Computed values

r2SCAN+rVV10 run on Th3SnSe7 (Pm) finished: calculated minimum direct band gap = 1.06 eV
DFT (r2SCAN) run on Si2O3F2 (Fdd2) finished: calculated minimum direct band gap = 6.72 eV
DFT (r2SCAN) run on Ba3NiTa2O9 (P-3m1) finished: mean atomic volume = 13.6 Å³/atom; vs observed: volume = 13.53 Å³/atom (diffraction)
DFT (PBE) run on Mn3O2S (Cc) finished: mean atomic volume = 14.6 Å³/atom
DD-r2SCANH run on triclinic dimagnesium diborate finished: calculated band gap = 9.51 eV
DFT (r2SCAN) run on NaGeAsO5 (C2/c) finished: ΔEf = -1.65 eV atom⁻¹
DFT (r2SCAN) run on Na2HgSn (F-43m) finished: ΔEf = -0.26 eV atom⁻¹
DFT (r2SCAN) run on rubidium niobate (Pbcm) finished: mean atomic volume = 18.4 Å³/atom; vs observed: RbNbO3 (P-1): volume = 17.24 Å³/atom (diffraction)
r2SCAN+U run on beta-vanadium oxyphosphate finished: mean atomic volume = 11.9 Å³/atom; vs observed: volume = 11.87 Å³/atom (diffraction)
DFT (r2SCAN) run on ordered W0.5Mo0.5Si2 (Cccm) finished: energy relative to competing phases = 28 meV per atom, DOS at EF = 0.021 per eV per atom
DFT (r2SCAN) run on SrLaNiO4 (Cmcm) finished: decomposition energy per O2 released = 3.37 eV per molecule, weight fraction released as O2 in the first step = 1.6 %
DFT (r2SCAN) run on HfNbIr2Si2 (P21/m) finished: mean atomic volume = 15.2 Å³/atom
r2SCAN+rVV10 run on Fe(OH)Cl2·H2O (P-1) finished: ΔEf = -1.16 eV atom⁻¹
DFT (r2SCAN) run on RaBaOSe (P4/nmm) finished: O p character of the valence band edge = 31 %
r2SCAN+rVV10 run on Re3SiAs6 (Fmm2) finished: mass per unit volume = 10.46 g cm⁻³, cohesion energy = 4.91 eV atom⁻¹
hybrid DFT (HSE06) run on Ba2RhNbO6 (Fm-3m) finished: calculated band gap = 2.87 eV
DFT (PBE) run on K2PdP2 (Cmcm) finished: mean atomic volume = 27.2 Å³/atom; vs observed: volume = 26.05 Å³/atom (diffraction)
r2SCAN+rVV10 run on PbBr2 (P4/nmm) finished: ΔEf = -0.97 eV atom⁻¹; vs observed: PbBr2 (PbCl2 type, Pnma): formation enthalpy = -66.2 kcal/mol, or -0.957 eV/atom (298 K)
r2SCAN+rVV10 run on Na2ZnSiS4 (I-4) finished: calculated minimum direct band gap = 3.87 eV
r2SCAN+U run on LiNiRuO4 (P2/m) finished: mass per unit volume = 5.12 g cm⁻³, energy relative to competing phases = 54 meV per atom
DFT (r2SCAN) run on TiGa2 (Cmmm) finished: net spin moment = 0.00 μB/atom
hybrid DFT (HSE06) run on Zn2GaZr2N5 (R3m) finished: calculated band gap = 3.05 eV
a Pourbaix diagram (r2SCAN+U, with tabulated energies of ions and oxides) run on CuNi4O8 (R-3m), pH: 7 finished: thermodynamic driving force for aqueous decomposition at pH 7 and a potential of 1.23 V = 0.11 eV atom⁻¹, dissolved plus gaseous atom fraction on an O- and H-free basis (pH = 7, E = 1.23 V) = 80 %, volume ratio of oxygen-containing solid products to the parent phase at pH 7 and 1.23 V = 0.2
HSE06+D3 run on Tl5Se2I (I4/mcm) finished: ΔEf = -0.46 eV atom⁻¹; vs observed: formation enthalpy = -345.3 kJ/mol (298 K, EMF)